HSE06 hybrid DFT gives AgPb₂ClBr₄(100) surface (space group C2/m, monoclinic) (film thickness 11.9 Å) a calculated smallest direct gap of 3.091 eV.
HISS+SOC predicts that CaGa₂SiN₄(100) surface (space group I4̄2m, tetragonal) (film thickness 7.4 Å) has a calculated smallest direct gap of 1.668 eV.
r2SCAN meta-GGA gives the (100) surface of BaSnNb2O8 (space group C2/m) (13.5 Å film) a calculated smallest direct gap of 2.109 eV.
HSE06@PBE gives the (100) surface of NaMgSb (space group P4/nmm) (11.5 Å film) a calculated smallest direct gap of 1.447 eV.
HSE06 hybrid DFT gives YAlCO (space group R-3m) a calculated smallest direct gap of 1.968 eV.
r2SCAN meta-GGA predicts that a sheet of ZrTeHI (space group R3m) (2 layers) has a calculated smallest direct gap of 0.877 eV.
TASK predicts that Rb₂PdSe₂(100) surface (space group Immm, orthorhombic) (film thickness 7.6 Å) has a calculated smallest direct gap of 0.850 eV.
HSE06 hybrid DFT gives YSc₂N₃(100) surface (space group Cmcm, orthorhombic) (film thickness 11.4 Å) a calculated smallest direct gap of 1.908 eV.
HISS predicts that ordered Ga₀.₂Al₀.₈As₀.₆Sb₀.₄(100) surface (space group I4̄m2, tetragonal) (film thickness 8.3 Å) has a calculated smallest direct gap of 2.029 eV.
r2SCAN meta-GGA predicts that a (110)-oriented film of BaPdS₂ (roughly 11 Å in thickness, outermost Ba sites occupied by Sr) has a calculated smallest direct gap of 0.619 eV.
HISS predicts that the (100) surface of Cs3VO2S2 (space group Imm2) (16.3 Å film) has a calculated smallest direct gap of 3.688 eV.
HSE06 hybrid DFT gives Mg₂CdTe₃(010) surface (space group Cc, monoclinic) (film thickness 13.7 Å) a calculated smallest direct gap of 2.848 eV.
HISS predicts that a 2D sheet of ZrS₂ (space group R3̄m, rhombohedral) (3 monolayers) has a calculated smallest direct gap of 3.058 eV.
HSE06 hybrid DFT gives KMnO₄(001) surface (space group Pnma, orthorhombic) (film thickness 11.1 Å) a calculated smallest direct gap of 3.421 eV.
HISS+SOC gives Y₂Sc₅N₇(001) surface (space group C2/m, monoclinic) (film thickness 14.3 Å) a calculated smallest direct gap of 1.991 eV.
Experiment gives CdF2 (Fm-3m) a smallest direct gap of 8.4 eV. HSEsol+SOC gives CdF₂ (space group P4₂/mnm, tetragonal) a calculated smallest direct gap of 4.818 eV.
DFT (PBEsol) predicts that the (110) surface of Rb3TaSe2Po2 (space group Fmm2) (12.7 Å film) has a calculated smallest direct gap of 1.564 eV.
HLE16 predicts that the (100) surface of stannite CuZn2InS4 (space group I-42m) (13.6 Å film) has a calculated smallest direct gap of 2.174 eV.
HSE12s gives Rb₂HOCl (space group P2₁/m, monoclinic) a calculated smallest direct gap of 5.417 eV.
Experiment gives bulk ScVO4 (I41/amd) an optical gap of 3.49 eV (77 K, lowest band of the luminescence excitation spectrum). HSE06 hybrid DFT predicts that scheelite ScVO₄(101) surface (film thickness 13.2 Å) has a calculated smallest direct gap of 4.279 eV.
r2SCAN meta-GGA gives a (100)-oriented film of ordered Cd₀.₆Zn₀.₄S (approximately 8 Å thick, {110} in cubic notation) a calculated smallest direct gap of 2.330 eV.
HSE12s+SOC predicts that ordered ZnS₀.₇₅Te₀.₂₅ (space group R3m, rhombohedral) has a calculated smallest direct gap of 0.895 eV.
HSE06 hybrid DFT predicts that MgCdZn₄O₆(100) surface (space group C2/m, monoclinic) (film thickness 19.5 Å) has a calculated smallest direct gap of 2.352 eV.
HISS+SOC predicts that ordered InP₀.₅Sb₀.₅(010) surface (space group Ima2, orthorhombic) (film thickness 11.0 Å) has a calculated smallest direct gap of 1.191 eV.